Calculations on Ca3Al2Si2 (space group Immm) with r2SCAN yield an energy of formation of -0.50 eV/atom.

With r2SCAN, we obtain for the CuSn<sub>3</sub>Zr<sub>5</sub> (0001) surface (space group P6<sub>3</sub>/mcm) a work function of 3.44 eV.

With r2SCAN, we obtain for the HfO<sub>6</sub>Ti<sub>2</sub> (1 1 0) surface (space group P4<sub>2</sub>/mnm) a surface energy of 0.74 J/m2.

Calculations on Mn3Co4Si (space group R-3m) with r2SCAN, from the Fermi surface yield a mean plasma frequency of 2.72 eV.

With r2SCAN, we obtain for Ge<sub>16</sub>Ni<sub>47</sub>Si (space group I4/mmm) a shear modulus of 97 GPa and a Young's modulus of 252 GPa.

With a hybrid's calculation of manganese's light (HSE06 ΔSCF on r2SCAN+U's structure, scaled to measurement), we obtain for BeCdSe<sub>2</sub> (space group I-42d) an energy of Mn²⁺'s emission of 2.076 eV.

With HISS, we obtain for Al<sub>2</sub>Mg<sub>3</sub>N<sub>4</sub> (space group C2/c) a theoretical band gap by HISS of 4.99 eV and a theoretical excess of the least direct gap over the band gap by HISS of 0.00 eV.

With r2SCAN, with faces that a learned potential relaxed and DFT didn't, we obtain for Sc4V2O9 (space group P-3c1) a formation energy of a 5 nm particle, from slabs that a learned potential relaxed and DFT didn't of -3.255 eV per atom.

With r2SCAN, we obtain for ZrPd5Si (space group P4/mmm) an adsorption energy of H by r2SCAN of -0.41 eV, an adsorption energy of O by r2SCAN of 0.03 eV and an adsorption energy of H less that of O by r2SCAN of -0.44 eV.

With r2SCAN, we obtain for Al<sub>9</sub>Pt<sub>4</sub>Sc<sub>11</sub> (space group Cmmm) an elongation of the equilibrium shape of 1.01, a flatness of the equilibrium shape of 1.085, a share of the equilibrium shape on its main form of face of 19 %, a mean surface energy of the equilibrium shape of 1.50 J/m², a formation energy of a 5 nm particle of -0.604 eV per atom and a sphericity of the equilibrium shape of 0.96.

With r2SCAN, against HSE06's band edges, we obtain for interstitial H in Bi3InO6 (space group R-3) a defect's donor level, below the conduction-band bottom of 0.93 eV, a defect's deepest level, from the nearer band edge of 0.93 eV, a defect's acceptor level, above the valence-band top of 2.45 eV and a formation energy of interstitial H⁺ at the valence-band top, from H2 gas of -1.17 eV.

With PBEsol, we obtain for As<sub>2</sub>MgNi<sub>5</sub> (space group Immm) an energy of formation of -0.29 eV/atom.

With r2SCAN, we obtain for Ge<sub>2</sub>La<sub>2</sub>Pd<sub>5</sub> (space group P4/mmm) a density of 9.20 g/cm³, an energy above competing phases of 27 meV/atom, a cohesive energy of 4.86 eV/atom and a states at Fermi level of 0.46 per eV per atom.

Calculations on CdNa<sub>2</sub>Te<sub>2</sub> (space group Ibam) with r2SCAN yield a net moment of 0.00 μB/atom.

Calculations on InRhO3 (space group Pnma) with r2SCAN yield a net moment of 0.00 μB/atom.

Calculations on the AgCuPbTe<sub>3</sub> (0 0 1) surface (space group P2<sub>1</sub>/m) with the study of adsorption in HSE06 (starting from r2SCAN+rVV10's structures) yield an adsorption energy of CO by HSE06 of -0.07 eV.